{"formula": "K2Hg(CN)4", "sg": "#227", "xc": "MS2", "C33 [GPa]": 22.1, "C44 [GPa]": 2.5, "C66 [GPa]": 2.5}
{"formula": "Be2C", "sg": "#225", "xc": "LDA", "C33 [GPa]": 608, "C44 [GPa]": 225, "C66 [GPa]": 225}
{"formula": "RbTiO(PO4)", "sg": "#33", "xc": "optB86b-vdW", "C33 [GPa]": 162, "C44 [GPa]": 53.7, "C66 [GPa]": 44.8}
{"formula": "GdFeO3", "sg": "Pnma", "xc": "PBE+D3", "C33 [GPa]": 261, "C44 [GPa]": 78.7, "C66 [GPa]": 103}
{"formula": "cubic Y2O3", "sg": "Ia-3", "xc": "BLYP", "C33 [GPa]": 203, "C44 [GPa]": 69.0, "C66 [GPa]": 69.0, "expt.": "C44 67 GPa (cubic, single crystal, 298 K)"}
{"formula": "rutile-type MnF2", "xc": "PBE0", "C33 [GPa]": 167, "C44 [GPa]": 29.7, "C66 [GPa]": 70.1, "expt.": "C33 167.6 GPa (rutile, single crystal, resonance frequency), C44 31.85 GPa (rutile, single crystal, 300 K, ultrasonic velocity), C66 69.7 GPa (295 K, average of earlier room-temperature measurements)"}
{"formula": "CaB6", "sg": "#221", "xc": "BLYP", "C33 [GPa]": 418, "C44 [GPa]": 42.1, "C66 [GPa]": 42.1}
{"formula": "RbCaF3", "sg": "Pm-3m", "xc": "BLYP", "C33 [GPa]": 95.3, "C44 [GPa]": 19.7, "C66 [GPa]": 19.7}
{"formula": "bertrandite Be4Si2O7(OH)2", "xc": "vdW-DF-cx", "C33 [GPa]": 219, "C44 [GPa]": 89.5, "C66 [GPa]": 60.5}
{"formula": "hexagonal TaB2", "xc": "r²SCAN0", "C33 [GPa]": 511, "C44 [GPa]": 234, "C66 [GPa]": 269}
{"formula": "γ-CuI", "sg": "#216", "xc": "PBE0", "C33 [GPa]": 48.6, "C44 [GPa]": 20.9, "C66 [GPa]": 20.9, "expt.": "C44 18.2 GPa (sphalerite)"}
{"formula": "wolframite InTaO4", "sg": "#13", "xc": "rVV10", "C33 [GPa]": 279, "C44 [GPa]": 72.7, "C66 [GPa]": 66.3}
{"formula": "Ti3GeC2 MAX phase", "xc": "OFR2", "C33 [GPa]": 346, "C44 [GPa]": 136, "C66 [GPa]": 137}
{"formula": "Cr3Si", "sg": "#223", "xc": "optB86b-vdW", "C33 [GPa]": 497, "C44 [GPa]": 144, "C66 [GPa]": 144, "expt.": "C44 129 GPa"}
{"formula": "Eu", "sg": "#229", "xc": "BLYP", "C33 [GPa]": 16.6, "C44 [GPa]": 16.0, "C66 [GPa]": 16.0}
{"formula": "cubic Lu2O3", "xc": "optB88-vdW", "C33 [GPa]": 235, "C44 [GPa]": 78.5, "C66 [GPa]": 78.5}